DFT results

InGaSeTe [P-3m1] by MACE-MPA-0+D3(BJ) (machine-learned potential) => atomic volume 29.6 Å3/atom
monoclinic ordered Sn$_{0.5}$Ge$_{0.5}$Sb$_{2}$Te$_{4}$ [Cm, No. 8], under uniaxial strain of +2% in the [001] direction by PBE => atomic volume 35.1 Å3/atom
cubic Os$_{2}$KS$_{6}$ [Fd$\bar{3}$m, No. 227], P = 4 GPa by PBEsol => atomic volume 21.5 Å3/atom
Pb2AlBiO6 [Fm-3m], at 4 GPa by r2SCAN+rVV10 => atomic volume 12.3 Å3/atom
monoclinic Al$_{5}$CuCo [Cm, No. 8] by SevenNet-l3i5 (machine-learned potential) => atomic volume 14.3 Å3/atom
orthorhombic PbSi$_{2}$Ge$_{3}$ [C222, No. 21], -1.5% biaxial strain parallel to (010) by PET-OMAD-S (machine-learned potential) => atomic volume 23.8 Å3/atom
orthorhombic VTaO$_{5}$ [Pmm2, No. 25] by PBE => atomic volume 13.3 Å3/atom [measured: VTaO5 (Pnma): volume 16.19 Å³/atom (diffraction)]
trigonal GaIn$_{2}$N$_{3}$ [P$\bar{3}$m1, No. 164], +2.25% biaxial strain parallel to (10$\bar{1}$0) by GFN1-xTB (tight binding) => atomic volume 13.4 Å3/atom
orthorhombic bismuth tantalate [Pbcn, No. 60] by r²SCAN => atomic volume 14.2 Å3/atom [measured: BiTaO4 (Pnna): volume 13.72 Å³/atom (diffraction)]
hexagonal Al$_{3}$TiC$_{3}$ [P6$_{3}$/mmc, No. 194], +2% biaxial strain parallel to (0001) by PBE => atomic volume 11.4 Å3/atom
trigonal ZnCdMgO$_{3}$ [P$\bar{3}$m1, No. 164], +1% biaxial strain parallel to (11$\bar{2}$0) by PBEsol => atomic volume 10.8 Å3/atom
elpasolite cesium silver bismuth chloride by r²SCAN => atomic volume 31.5 Å3/atom [measured: volume 31.43 Å³/atom (293 K, diffraction)]
Ga2InSbAs2 [P3m1] by PET-OMAD-S (machine-learned potential) => atomic volume 26.4 Å3/atom
orthorhombic niobium pentoxide [Pbam, No. 55] by r²SCAN => atomic volume 17.1 Å3/atom [measured: Nb2O5 (C2/c): volume 11.91 Å³/atom (diffraction)]
rhombohedral ordered Li$_{0.5}$Na$_{0.5}$Cl$_{0.5}$Br$_{0.5}$ [R3m, No. 160], +3% biaxial strain parallel to (0001) by PBE => atomic volume 23.0 Å3/atom
orthorhombic W$_{2}$Ta [Fmmm, No. 69], under uniaxial strain of -0.75% in the [010] direction by EAM (force field) => atomic volume 16.4 Å3/atom
trigonal Cd$_{6}$S$_{3}$SeTe$_{2}$ [P3m1, No. 156], +1.5% biaxial strain parallel to (0001) by PBE => atomic volume 30.4 Å3/atom
monoclinic AgPSe$_{2}$ [C2/m, No. 12] by MACE-MPA-0 (machine-learned potential) (remark: doubtful: it relaxed to a cell whose proportions differ from the given one's by over 8%) => atomic volume 24.1 Å3/atom
cubic Ga$_{2}$PdLi [Fm$\bar{3}$m, No. 225], P = 15 GPa by r²SCAN => atomic volume 12.7 Å3/atom [measured: Ga2PdLi (Fm-3m) at ambient pressure: volume 13.87 Å³/atom (diffraction)]
Sc3SnC [Pm-3m] by PET-OMat-S (machine-learned potential) => atomic volume 18.7 Å3/atom
CsCl-type ZnLa [Pm$\bar{3}$m, No. 221] by PBE => atomic volume 26.6 Å3/atom [measured: volume 26.37 Å³/atom (diffraction)]
cubic cesium magnesium fluoride [Pm$\bar{3}$m, No. 221] by MACE-MPA-0 (machine-learned potential) => atomic volume 15.3 Å3/atom
orthorhombic MgPb$_{2}$Se$_{2}$Te [Immm, No. 71] by PBE => atomic volume 28.7 Å3/atom
monoclinic rubidium dihydrogen phosphate [P2$_{1}$/m, No. 11] by r²SCAN => atomic volume 13.1 Å3/atom [measured: volume 13.58 Å³/atom (diffraction)]
orthorhombic ordered Cd$_{0.5}$Zn$_{0.5}$Ge$_{2}$O$_{5}$ [Amm2, No. 38], -1.6% biaxial strain parallel to (001) by LDA (remark: doubtful: it relaxed to a cell whose proportions differ from the given one's by over 8%) => atomic volume 10.8 Å3/atom
thiospinel tricobalt tetrasulfide, +0.75% biaxial strain parallel to (001) by MACE-MPA-0 (machine-learned potential) => atomic volume 14.4 Å3/atom [measured: unstrained Co3S4 (Fd-3m): volume 14.91 Å³/atom (diffraction)]
ScAlN2 [R-3m] by PET-MAD-S 1.6 (machine-learned potential) => atomic volume 9.8 Å3/atom
orthorhombic VSi [Amm2, No. 38], under uniaxial strain of +1% in the [001] direction by PBE => atomic volume 13.3 Å3/atom
IrCo2Ni [P3m1] by MACE-MPA-0 (machine-learned potential) => atomic volume 12.1 Å3/atom
tetragonal ordered InP$_{0.6}$As$_{0.4}$ [I$\bar{4}$m2, No. 119], under uniaxial strain of +0.5% in the [100] direction by GFN1-xTB (tight binding) => atomic volume 27.2 Å3/atom
Ir3In [Pm-3m] by rev-vdW-DF2 => atomic volume 15.7 Å3/atom
trigonal SnSbCl [P3m1, No. 156], P = 4 GPa by rVV10 => atomic volume 28.5 Å3/atom